DFT results

1. Zn3InGaO6 [No. 160], under 15 GPa: revTPSS theoretical Eg 1.14 eV [experimental value: Zn3InGaO6 (amorphous): optical gap = 2.95 eV (298 K, nominal target composition, film Zn content differs, Tauc plot)]
2. Hf5C2N3 [No. 12], (001) biaxial strain, ε∥ = -4.5%, ε⊥ = 0: GGA-PBE (remark: doubtful) E_strained − E_unstrained 112.4 meV per atom
3. TiMoCo4 [No. 216]: r²SCAN average DOS within approximately ±0.2 eV of the Fermi level 1.625 states/eV per atom
4. InGaSSe [No. 187]: PET-OMat-S+D3(BJ) (machine-learned potential) shear modulus (VRH average) 16.18 GPa, E_VRH 41.08 GPa, elastic tensor component C11 78.79 GPa, elastic tensor component C12 24.88 GPa, elastic tensor component C13 11.45 GPa, elastic tensor component C33 37.01 GPa
5. Sb2SeTe2, isolated sheet, biaxially strained in plane by +2.25%: GGA-PBEsol wavenumber of the lowest-lying optical phonon at the Brillouin zone centre (negative if imaginary) 48.99 1/cm
6. ZrHf2O6 [C222]: MACE-MPA-0 (machine-learned potential) average volume per atom 25.5 Å3/atom
7. NaCl-type indium(II) selenide: PBE+D3(BJ) K0 56 GPa [experimental value: bulk modulus = 51.2 GPa (rock-salt, high-pressure phase, equation of state extrapolated to zero pressure, powder XRD)]
8. ScAlN2 [No. 123], -2% uniaxial deformation along [100]: PET-OMat-S (machine-learned potential) E_strained − E_unstrained 5.649 meV per atom, uniaxial stress (tension positive) -8.973 GPa
9. CdHgBr4 [C2/m]: GLLB-SC theoretical lowest direct band-gap energy E_dir 3.464 eV
10. lead(II) metavanadate [No. 12], (001) plane strained biaxially by +1%: rev-vdW-DF2 unit-cell parameter a 15.86 Å, cell parameter along the b axis 3.707 Å, c lattice constant 9.433 Å, mass per unit volume 5.165 g/cm³, ⟨dNN⟩ 1.807 Å, minimum distance from V to its nearest neighbors 1.646 Å [experimental value: unstrained PbV2O6 (Pnma): density = 5.88 g/cm³]
11. CdZn4O5 [No. 8], (001) plane strained biaxially by -0.8%: GGA-PBEsol theoretical Eg 0.24 eV
12. tetragonal tungstia [No. 130]: PET-OMAD-S (machine-learned potential) energy difference ΔE with respect to the P21/c phase 2.61 meV per atom
13. V2CSi [No. 166]: PET-OMat-S (machine-learned potential) wavenumber of the lowest-lying optical phonon at the Brillouin zone centre (negative if imaginary) 147.7 1/cm
14. In3Ga2P3As2 [No. 44], (001) plane strained biaxially by +1%: SevenNet-l3i5 (machine-learned potential) average volume per atom 25.6 Å3/atom
15. Li6AsO5Cl [No. 216]: SevenNet-l3i5 (machine-learned potential) (remark: without LO-TO splitting) maximum zone-center phonon frequency (no LO-TO splitting) 790 1/cm
16. orthorhombic caustic soda: GGA-PBE unit-cell parameter a 3.436 Å, cell parameter along the b axis 11.47 Å, c lattice constant 3.421 Å, mass per unit volume 1.971 g/cm³, ⟨dNN⟩ 1.426 Å, minimum distance from Na to its nearest neighbors 2.331 Å [experimental value: a = 3.404 Å (alpha, orthorhombic, 300 K, Cmcm setting, synchrotron powder X-ray diffraction, on the paper's own axes), density = 2.03 g/cm³]
17. GaSb [R-3m]: WC theoretical Eg 0.00 eV [experimental value: GaSb (F-43m): band gap = 0.67 eV (direct)]
18. CdMg3SeTe3 [No. 123]: PET-OMat-S (machine-learned potential) K0 52 GPa
19. GeSi2N4 [No. 6], -1.6% uniaxial deformation along [001]: GFN1-xTB (tight binding) average volume per atom 11.7 Å3/atom
20. Ti2IrPtSi4 [No. 6], (100) plane strained biaxially by +3%: SCAN average DOS within approximately ±0.2 eV of the Fermi level 0.500 states/eV per atom, E_strained − E_unstrained 21.74 meV per atom, average in-plane normal stress (+ tensile, − compressive) 8.299 GPa
21. HfZrTi2O8 [Cm], +3.38% shear strain between [010] and [100]: r²SCAN (remark: doubtful) directional harmonic mean hole mass ⟨1/mh*⟩⁻¹ 5.878 m0
22. CoRhAl2 [P4/mmm]: AM05 (remark: doubtful: it includes the strain energy of another functional's geometry) heat of formation -0.83 eV per atom
23. Sc2GaAlO6 [P-6m2], -1.5% uniaxial strain along [1-100]: r²SCAN average volume per atom 10.6 Å3/atom
24. ScGa2AlO6 [No. 146], (0001) plane strained biaxially by -1.5%: GGA-PBEsol static relative permittivity 14.5
25. perovskite NaSbO3 [Pnma]: GGA-PBEsol wavenumber of the lowest-lying optical phonon at the Brillouin zone centre (negative if imaginary) 102.6 1/cm, one-third of the trace of the high-frequency dielectric tensor 4.425, orientationally averaged refractive index in the long-wavelength limit 2.104 [experimental value: NaSbO3 (R-3): refractive index = 1.75 (powder, commercial grade, about 95% pure)]
26. t-zirconium(IV) oxide, (110) biaxial strain, ε∥ = +3%, ε⊥ = 0: GGA-PBE wavenumber of the lowest-lying optical phonon at the Brillouin zone centre (negative if imaginary) 21.74 1/cm, one-third of the trace of the high-frequency dielectric tensor 5.430, orientationally averaged refractive index in the long-wavelength limit 2.330 [experimental value: ZrO2 (tetragonal, P42/nmc): refractive index = 2.05 (film, visible region, approximate); unstrained ZrO2 (tetragonal, P42/nmc): electronic permittivity = 4.9 (orientation average)]
27. PtNiGeSi [No. 99]: r²SCAN theoretical Eg 0.00 eV
28. TaGa [P4/mmm]: GGA-PBE (remark: without LO-TO splitting) maximum zone-center phonon frequency (no LO-TO splitting) 226 1/cm
29. LaPd2Sb2 [No. 129], (100) biaxial strain, ε∥ = +1%, ε⊥ = 0: r²SCAN ⟨dNN⟩ 2.820 Å, minimum distance from Sb to its nearest neighbors 2.629 Å, largest Sb–ligand distance in the first coordination shell 2.714 Å
30. Ta2Nb2AsP3 [No. 8], (010) plane strained biaxially by +2.4%: PET-MAD-S 1.6 (machine-learned potential) E_strained − E_unstrained 17.02 meV per atom, average in-plane normal stress (+ tensile, − compressive) 6.837 GPa
31. In2Al3P5 [No. 44], (100) plane strained biaxially by +2%: GFN1-xTB (tight binding) average volume per atom 23.9 Å3/atom
32. Zr2Ge2SeS [P4mm]: LDA average volume per atom 17.7 Å3/atom